Simulation summary

Formula  Symmetry  System  Method  Remark  Result  measured
intermetallic Eu3Co5Ni3Zn4  P6_3mc, #186  -  PBE+U  -  largest local magnetic moment (spin contribution) 6.760 μB  -
cesium silver nickel fluoride (Cs2AgNi3F12)  R-3m, #166  -  r²SCAN  -  largest local magnetic moment (spin contribution) 1.450 μB  -
tantalum cobalt carbide (Ta3Co5C2)  P4/mbm, #127  -  PBE  -  largest local magnetic moment (spin contribution) 0.710 μB  -
strontium hafnium manganese oxide (Sr2HfMnO6)  P4/mmm, #123  under uniaxial strain of +3% in the [100] direction  PBEsol  not the ground state  largest local magnetic moment (spin contribution) 2.715 μB; strain-induced change in total energy 9.641 meV atom⁻¹; uniaxial stress (tension positive) 8.019 GPa  -
goethite (HFeO2)  -  spins antiparallel between neighbouring (010) planes  r²SCAN+rVV10  -  largest local magnetic moment (spin contribution) 4.007 μB  HFeO2 (α (goethite), Pnma): ordered moment 4 μB (for Fe)
Na2Mn2AsSb  P4mm, #99  uniaxial [110] strain of +2.4%, laterally clamped  PBEsol  -  largest local magnetic moment (spin contribution) 3.495 μB; strain-induced change in total energy 2.459 meV atom⁻¹; uniaxial stress (tension positive) 1.625 GPa  -
CrSBr  Pmmn  spins ferromagnetic  LDA  -  largest local magnetic moment (spin contribution) 2.665 μB  CrSBr (orthorhombic FeOCl-type, Pmmn): ordered moment 3.09 μB (for Cr, 1.8 K, neutron powder diffraction)
SrMnB3O7  Cmme, #67  -  r²SCAN  -  largest local magnetic moment (spin contribution) 3.750 μB  -